Compound  Symmetry  System  Method  Remark  Result  lab value
beta-InSe  -  +1% uniaxial deformation along [1-100]  r²SCAN+D3(BJ)  -  cell volume per atom 29.8 Å^3/atom  -
Al2AsIn4Sb5  P3m1  -  TM  -  ΔEf -0.03 eV per atom  -
Ca2Ge3Ru4SiSr2  I4mm  +2.4% equibiaxial strain in (001)  r²SCAN+SOC  -  average DOS within approximately ±0.4 eV of the Fermi level 0.363 states/eV per atom; strain energy 13.26 meV atom⁻¹; avg. in-plane stress (+ = tension) 3.956 GPa  -
Mg2STe  I-42d  at 2 GPa  r2SCAN  -  ΔV/V -3.775 %  -
CdMg3S6Zn2  P3m1  -  PET-MAD-S 1.6+D3(BJ) (machine-learned potential)  -  cell volume per atom 21.7 Å^3/atom  -
SrCd3In6O12Te  R3m  -  PBEsol  -  cell volume per atom 20.6 Å^3/atom  -
Al3Ca2Pd  R-3m  -  LDA  -  cell volume per atom 19.0 Å^3/atom  -
Zr3GeO8  C2/m  -  rigid-ion Morse (force field)  -  K0 262 GPa  -
CsMg2NaP2  P4mm  -  LDA  -  CBM effective mass 0.18 m0  -
β-Ge3N4  P63/m  -  r2SCAN  without LO-TO splitting  highest optical phonon frequency at Γ 916 1/cm  Ge3N4 (Fd-3m): highest zone-centre phonon = 854 cm⁻¹ (polycrystal, Raman)
CuPd6Pt  Fm-3m  -  WC  -  average DOS within approximately ±0.2 eV of the Fermi level 1.484 states/eV per atom  -
InOSr3  Pm-3m  -2% equibiaxial strain in (001)  PBEsol  -  cell volume per atom 26.8 Å^3/atom  -